MoReS3Se (P3m1), neutral S-on-Se antisite, 24-atom cell | optB88-vdW (remark: doubtful: the cells may differ in a second way, such as a distortion that only some of them made, so their differences needn't come from the stated change) | density of states within about 0.4 eV of the Fermi energy 0.241 states/eV per atom
WMoS2Te2 (No. 187), rhenium dopant on a molybdenum site, -1.6% biaxial strain in the (0001) plane (indexed on the ordered cell), 1 in 4 | rVV10 (remark: doubtful) | total spin magnetic moment of the cell 0.250 μ_B | highest spin moment of any atom 0.102 μ_B
Ti2SiGe (No. 6), neutral missing silicon atom (site 4 of 4), 32-atom simulation cell, with respect to the elemental phases | PBEsol | energy of formation 2.30 eV
Zn2CdS3 (No. 36), (100)-oriented surface, 11.9 Å thick film | PBEsol (remark: doubtful: it includes the strain energy of another functional's geometry) | surface formation energy 0.53 J/m2
Sb3GaSe4Te2, isolated sheet | TPSS (remark: doubtful) | valence band maximum below the vacuum level 4.93 eV
TiMoAl6 (No. 12) | r²SCAN+rVV10 | density of states within about 0.4 eV of the Fermi energy 0.251 states/eV per atom
Pb2TiSnO6 (No. 38), (010)-oriented surface, 4.0 Å thick film | PBE | surface formation energy 0.66 J/m2
Pb2Cd3HgSe2Te4 (No. 8) | PET-MAD-S 1.6 (machine-learned potential) | aggregate shear-wave velocity VS 1.337 km s⁻¹ | θD^el 138.3 K
beta-gallium monoselenide (No. 194), isolated sheet, thickness 1 layer | PBE0@PBE | calculated band gap 3.55 eV; vs experimental value: GaSe (P63/mmc): band gap 3.0 eV (film, doped, 2 layers, 77 K, scanning tunnelling spectroscopy)
CoRh2Al3 (No. 164) | PBE | formation enthalpy -0.90 eV per atom
MgZn5O6 (No. 8), neutral zinc self-interstitial, 24-atom simulation cell, with respect to the elemental phases | PET-OMat-S (machine-learned potential) | energy of formation 3.76 eV
Ga2AsSb (No. 160), silicon dopant on a gallium site (next to 3 As and 1 Sb), 25% Si doping | PBEsol (remark: doubtful) | density of states within about 0.4 eV of the Fermi energy 0.160 states/eV per atom
diboron trioxide (No. 167), isolated sheet, 4L | HSE06@PBE | valence band maximum below the vacuum level 8.71 eV
Cs6OBrCl3 (No. 167) | PBE | mh* (harmonic average over directions) 5.270 mₑ
dibismuth tritelluride (No. 166) | PBE+D3 (remark: doubtful: the gap is so narrow that the bands may be inverted) | mh* (harmonic average over directions) 0.078 mₑ; vs experimental value: hole mass 0.21 m_e (300 K)
HfSnSi2O8 (No. 119) | MACE-MPA-0+D3(BJ) (machine-learned potential) | V/N 10.8 A^3/atom
Cs2Rb2Cl3Br (No. 25), neutral missing cesium atom (site 2 of 2), 32-atom supercell at +0.8% (100) epitaxial strain, {110} in tetragonal indexing | r²SCAN | total spin magnetic moment of the cell 1 μ_B | highest spin moment of any atom 0.130 μ_B
Ga2SeS (No. 186), isolated sheet, 3L | PBE+D3(BJ) (remark: doubtful) | valence band maximum below the vacuum level 5.91 eV
NbSnS4 (No. 10), isolated sheet, 4L | PBE+D3(BJ) | cleavage energy 0.45 J/m2
Mg3ZnTe4 (No. 65) | r²SCAN | lattice constant a 8.466 Å | unit cell dimension b 11.67 Å | c-axis length 4.205 Å | density 5.184 g/cm^3 | average nearest-neighbor distance 2.828 Å | average distance d_avg from Te to the 6 nearest atoms 2.965 Å
1T-titanium(IV) selenide (No. 164), isolated sheet, 2L | LDA | WF 5.46 eV
3R-molybdenum(IV) selenide, isolated sheet, 5L | PBE+D3(BJ) | average nearest-neighbor distance 2.529 Å | geometric thickness (center to center of the outermost atoms) 28.73 Å | avg. interlayer spacing 6.344 Å
LiBi (No. 123), zinc dopant on a lithium site, 25% Zn doping | PBEsol | density of states within about 0.4 eV of the Fermi energy 0.362 states/eV per atom
SnPbGe2Se4 (P4/mmm) | PBEsol | highest Gamma-point phonon wavenumber of the calculated cell 146.0 cm^-1 | Hill-averaged shear modulus GH 37.18 GPa | Young's modulus (Voigt–Reuss–Hill average) 92.06 GPa | Poisson's ratio νH in the Hill approximation 0.238 | isotropic aggregate VP 4.046 km s⁻¹ | aggregate shear-wave velocity VS 2.373 km s⁻¹